SrMg₅P₄ (P3̄m1) by r2SCAN → a-axis length 4.216 Å, lattice parameter c 13.79 Å, density 2.606 g/cc, average distance from each atom to its closest neighbor 2.641 Å
Pd₂CuIn₄ (C2/m), at a pressure of 1 GPa by r2SCAN → a-axis length 12.28 Å, b-axis length 4.319 Å, lattice parameter c 5.473 Å, density 8.818 g/cc, average distance from each atom to its closest neighbor 2.663 Å, average Pd-site bond length (10 nearest neighbors) 2.796 Å
Pd₂Cu₂Sn (C2/m) by r2SCAN → a-axis length 8.175 Å, b-axis length 4.029 Å, lattice parameter c 5.829 Å, density 10.29 g/cc, average distance from each atom to its closest neighbor 2.617 Å, conventional unit cell angle β 129.6 degrees
mohite (dicopper tin trisulfide) by PBEsol → a-axis length 6.595 Å, b-axis length 11.42 Å, lattice parameter c 6.620 Å, density 4.839 g/cc, average distance from each atom to its closest neighbor 2.295 Å, conventional unit cell angle β 109.7 degrees [lab value: a = 6.66, b = 11.54, c = 6.66 Å (powder, XRD, on the paper's own axes), density = 4.708 g/cm³ (monoclinic, single crystal, X-ray density)]
C₇H₅Br₂NO₂ (P1̄), uniaxial strain ε = -1% along [001] by r2SCAN+D3(BJ) → a-axis length 4.330 Å, b-axis length 8.682 Å, lattice parameter c 11.58 Å, density 2.398 g/cc, average distance from each atom to its closest neighbor 1.238 Å, shortest center-to-vertex distance in the H coordination polyhedron 0.978 Å [lab value: C7H5Br2NO2 (P-1): a = 4.259, b = 8.674, c = 12.083 Å (single crystal, 293 K, single-crystal X-ray diffraction, on the paper's own axes)]
ZrV₂N (Cmmm), at a pressure of 5 GPa by r2SCAN → a-axis length 4.543 Å, b-axis length 7.975 Å, lattice parameter c 2.881 Å, density 6.591 g/cc, average distance from each atom to its closest neighbor 2.060 Å, shortest center-to-vertex distance in the Zr coordination polyhedron 2.271 Å
PdGeS₂Te (C2/m) by r2SCAN+rVV10 → a-axis length 14.73 Å, b-axis length 3.572 Å, lattice parameter c 9.662 Å, density 5.085 g/cc, average distance from each atom to its closest neighbor 2.329 Å, conventional unit cell angle β 107.7 degrees
TiTaFeCo (F4̄3m) by r2SCAN → a-axis length 6.047 Å, density 10.32 g/cc, average distance from each atom to its closest neighbor 2.619 Å
CoNi₃GeSi₃ (R3), under biaxial strain of +1.5% in the (0001) plane by r2SCAN → a-axis length 6.433 Å, lattice parameter c 7.671 Å, density 7.100 g/cc, average distance from each atom to its closest neighbor 2.348 Å, shortest center-to-vertex distance in the Ni coordination polyhedron 2.352 Å, longest Ni bond length in the first coordination shell 2.820 Å
C₁₀H₄Bi₂S₂ (P2₁/c) by r2SCAN+D3(BJ) → a-axis length 3.529 Å, b-axis length 8.969 Å, lattice parameter c 16.28 Å, density 3.945 g/cc, average distance from each atom to its closest neighbor 1.383 Å, conventional unit cell angle β 97.95 degrees
Ag₃Cu₂NiSn₂ (R3m), at a pressure of 12 GPa by r2SCAN → a-axis length 4.371 Å, lattice parameter c 21.64 Å, density 10.39 g/cc, average distance from each atom to its closest neighbor 2.580 Å, shortest center-to-vertex distance in the Cu coordination polyhedron 2.519 Å, longest Cu bond length in the first coordination shell 3.162 Å
orthorhombic PdSn by r2SCAN → a-axis length 6.151 Å, b-axis length 3.914 Å, lattice parameter c 6.486 Å, density 9.576 g/cc, average distance from each atom to its closest neighbor 2.667 Å, shortest center-to-vertex distance in the Sn coordination polyhedron 2.667 Å [lab value: a = 6.13, b = 3.87, c = 6.32 Å (diffraction, on the paper's own axes)]
D019 Ni₃Sn, uniaxial strain ε = -1% along [0001] by r2SCAN → a-axis length 5.266 Å, lattice parameter c 4.168 Å, density 9.782 g/cc, average distance from each atom to its closest neighbor 2.542 Å, shortest center-to-vertex distance in the Ni coordination polyhedron 2.516 Å, longest Ni bond length in the first coordination shell 2.750 Å [lab value: unstrained Ni3Sn (hexagonal, P63/mmc): a = 5.286, c = 4.249 Å]
Ga₂GeO₅ (Pnnm), at a pressure of 10 GPa by r2SCAN → a-axis length 7.876 Å, b-axis length 8.130 Å, lattice parameter c 5.790 Å, density 5.232 g/cc, average distance from each atom to its closest neighbor 1.788 Å, shortest center-to-vertex distance in the Ga coordination polyhedron 1.859 Å [lab value: Ga2GeO5 (Pnnm) at ambient pressure: density = 4.98 g/cm³]
Sr₂Au₆Sn (Fm3̄m) by r2SCAN → a-axis length 9.512 Å, density 11.39 g/cc, average distance from each atom to its closest neighbor 2.866 Å
AgC2N3 (Cmcm), -1% uniaxial strain along [001] by r2SCAN (remark: doubtful) → a-axis length 3.541 Å